## ZrCuSiAs (space group P4/nmm), germanium replacing silicon, doped with 25% germanium, biaxially strained by +2% in the ordered crystal's own (001) plane
DFT (PBEsol) results
near-Fermi-level density of states (DOS, window half-width ≈ 0.4 eV): 0.216 states/eV per atom

## IrO2 (1 0 0) surface (space group P42/mnm), thickness t = 11.3 Å
r²SCAN+rVV10 results
E_surf: 2.70 J m⁻²

## Si3C5 (space group Cm), freestanding sheet, number of layers: 1
HSE06@PBE results
remark: doubtful: the k-points may have missed a band edge, or a crossing of bands
computed band-gap energy: 1.64 eV

## zincblende AlN (1 1 0) surface, thickness t = 9.3 Å
DFT (r2SCAN) results
ionisation energy: 5.84 eV
experimental value: AlN (P63mc): ionisation energy = 9.5 eV (air-exposed epitaxial film, unchanged after sputter and anneal, synchrotron ARUPS)

## WTiO4 (space group Pmma), (100) surface, 5.9 Å film
DFT (PBEsol) results
work function: 3.99 eV

## AlNi (space group P4/mmm)
PW91 results
ρλ along the c-axis: 7.312 10⁻¹⁶ Ω m²

## PtTe (space group R-3m)
rev-vdW-DF2 results
V/N: 23.2 Å³/atom
experimental value: volume = 22.65 Å³/atom (diffraction)

## Cu3In2AlO6 (1 0 0) surface (space group C2/m), thickness t = 5.1 Å
r²SCAN+rVV10 results
ionisation energy: 5.59 eV

## Mo6SnS8 (space group R-3)
DFT (LDA) results
remark: doubtful
near-Fermi-level density of states (DOS, window half-width ≈ 0.4 eV): 0.471 states/eV per atom

## GeSiN2O (0 1 0) surface (space group Cc), thickness t = 5.7 Å
SevenNet-0 (machine-learned potential) results
E_surf: 1.78 J m⁻²

## CuAl2O4 (space group Fd-3m)
DFT (LDA) results
remark: doubtful
near-Fermi-level density of states (DOS, window half-width ≈ 0.4 eV): 0.413 states/eV per atom
degree of spin polarisation around E_F: -94.96 %

## Fe3Ge (space group Pm-3m), (111) surface, 4.1 Å film
DFT (PBE) results
magnetic moment per atom: 1.70 μB per atom

## Cs5KCl6 (space group C2/m)
DFT (LDA) results
average nearest-neighbor distance around K (CN = 8): 3.354 Å
average nearest-neighbor distance around Cs (CN = 8): 3.418 Å

## ZrSiO (space group P4/nmm)
DFT (r2SCAN) results
near-Fermi-level density of states (DOS, window half-width ≈ 0.4 eV): 0.181 states/eV per atom

## PdSeS (space group P21/c)
PET-OMAD-S (machine-learned potential) results
lowest optical phonon frequency at Γ (imaginary shown as negative): 22.26 cm⁻¹

## CrNb2CN2 (space group Imm2), (010) surface, 6.5 Å film
DFT (PBEsol) results
work function: 3.61 eV

## CsCrS2 (11-20) surface (space group R-3m), thickness t = 5.5 Å
hybrid DFT (HSE06) results
remark: doubtful: the run may have ended in a false, metastable or unconverged electronic or spin state
EA: 2.45 eV

## BaPbZrSnO6 (space group F-43m)
DFT (PBE) results
remark: doubtful: the cell and its end members may not have kept one structure
formation energy referenced to the Fm-3m phases of Ba2ZrSnO6 and Pb2ZrSnO6: -0.659 meV per atom

## CoAg (space group R-3m)
DFT (r2SCAN) results
near-Fermi-level density of states (DOS, window half-width ≈ 0.4 eV): 0.602 states/eV per atom
degree of spin polarisation around E_F: -56.35 %
max. atomic spin moment m_s: 2.011 Bohr magnetons

## MoSSe (space group R3m), chlorine replacing sulfur, doped with 25% chlorine, biaxially strained by -3% in the ordered crystal's own (0001) plane
PW91 results
computed max. energy gap near E_F: 0.817 eV
computed HOMO-LUMO gap: 0.000 eV
experimental value: MoSSe (Janus 1H monolayer, P3m1): optical gap = 1.75 eV (monolayer, 77 K, photoluminescence)

## HgZnS2 (11-20) surface (space group P3m1), thickness t = 6.0 Å
DFT (PBE) results
E_surf: 0.20 J m⁻²

## rhombohedral LiNbO3 (space group R3c)
DFT (PBE) results
bulk modulus K: 105 GPa
experimental value: bulk modulus = 112 GPa

## Hg6SeTe5 (space group Cm), (010) surface, 6.8 Å film
PBE+D3 results
EA: 4.07 eV

## PbSnO2 (space group Pmma)
HSE06@PBE results
computed band-gap energy: 0.89 eV

## TaVRu2 (1 1 0) surface (space group P4/mmm), thickness t = 4.1 Å
DFT (LDA) results
near-Fermi-level density of states (DOS, window half-width ≈ 0.2 eV): 1.292 states/eV per atom

## MgZnO2 (space group R-3m), (11-20) surface, 7.6 Å film
PBE0@PBE results
computed E_g (direct): 3.245 eV
experimental value: MgZnO2 (alloy, P63mc): band gap = 4.5 eV (film)

## Na5ReO6 (space group C2/m), neutral missing oxygen atom (site 2 of 2), 36-atom cell, chemical potentials of the pure elements
AM05 results
remark: doubtful: it includes the strain energy of another functional's geometry
ΔE_f: 4.82 eV

## TaMoN2 (space group Pmm2), O substituting for N (next to 2 Mo and 4 Ta), 6.25% O
DFT (PBE) results
near-Fermi-level density of states (DOS, window half-width ≈ 0.4 eV): 0.427 states/eV per atom

## Cd2AsBr (space group R3m)
PET-OMat-S+D3(BJ) (machine-learned potential) results
lowest optical phonon frequency at Γ (imaginary shown as negative): 29.40 cm⁻¹

## ScTaO4 (space group C2/c)
DFT (PBE) results
V/N: 11.3 Å³/atom

## Mo2SSe2Te (space group P21/m), sheet, 2 layers
DFT (PBE) results
EA: 3.97 eV

## SnSi2Ge2 (space group Cm)
DFT (LDA) results
remark: doubtful: it includes the strain energy of another functional's geometry
formation energy: 0.08 eV atom⁻¹